DFT results

formula	space group	case	experiment	functional	remark	net magnetic moment μ [Bohr magnetons per atom]
Al₂Fe₂PdRhTi₂	P-4m2	-	-	LDA	-	0.0
Fe₆GaSi	P-6m2	-	-	PBEsol	-	1.5
BCFeHf	P4/nmm	+3% isotropic strain within the (001) plane	-	OFR2	not the ground state	0.3
Fe₇Ga₃	C2/m	-	-	PBEsol	-	1.5
CdFeLa₂O₆	R-3	-	-	HSE06	doubtful: the run may have ended in a false, metastable or unconverged electronic or spin state	0.2
VPtSe2Te2	P3m1	-	-	LDA	-	0.2
CoIn₂Ni₅	I4/mmm	-	-	PBEsol	-	0.3
CrIr₃	Pm-3m	under +2.25% shear between [110] and [001]	-	LDA	-	0.3
MnSe2	R-3m	-	MnSe2 (P-3m1): saturation moment per atom 1.3 μB (monolayer, film, approximate, MBE-grown on GaSe-seeded GaAs)	rev-vdW-DF2	-	0.9
Ga₂Mn₃O₈V	C2/m	-	-	PBE+U	-	0.3
Ba₃FeO₉Sn₂	P-3m1	ε_[11-20] = -0.8%, uniaxial	-	r2SCAN	-	0.3
Hg₂MgMn₂Te₅	Cm	AFM stacking of FM (010) layers	-	AM05	-	0.0
BaMn₄O₈Sr	P-31m	-	-	BEEF-vdW	-	1.1
Fe₃MoTa₄	I4/mmm	-	-	PBEsol	-	0.2
Ca2Eu2Ni3B5	C2/m	-	-	PBE+U	-	1.1
In₃Mn₂Pt	P4/mmm	-	-	PBEsol+SOC	-	1.1
C₈Cr₃Hf₂Ta₃	P2/m	ε_[001] = +3%, uniaxial	-	HISS	-	0.5
Ag₂CoCuIn₂	P3m1	-	-	optB86b-vdW	-	0.2
IrCo4Ag	P3m1	-	-	HISS	-	1.5
gadolinium orthogallate (GdGaO₃)	Pm-3m	-	-	r2SCAN	-	1.4
vanadium monotelluride (VTe)	Cmcm	-	-	WC	-	0.0
Fe₄NiPt₅	P4/mmm	-	-	optPBE-vdW	-	1.4
AuSb₂U	P4/nmm	+3% isotropic strain within the (001) plane	unstrained AuSb2U (P4/nmm): saturation moment per atom 0.2 μB (1.9 K, spontaneous magnetization)	PBEsol	-	0.0
Br₅IMoTl₂	I4mm	-	-	mBEEF	-	0.2
Co₂Fe₉Pt	P4/mmm	-	-	HSEsol	-	2.5
GaMnPt₂	Fm-3m	-	-	AM05	-	1.1
Al₃Fe₂	P-3m1	-	-	LDA	not the ground state	0.4
Pb₂Rh₂U	I4/mmm	-	-	rVV10	-	0.0
Co₃Mn₄Ni	Amm2	keeping the Ti₄Co₃Ni lattice	-	r2SCAN	-	2.6
CoPt6Sn	P4/mmm	-	-	N12	-	0.4
Al₃Ir₂Mn	P4/mmm	-1.2% isotropic strain within the (110) plane	-	rMS-RPBEl	-	0.3
As₂Mn₆Ni	P-62m	-	-	LDA+SOC	doubtful	0.3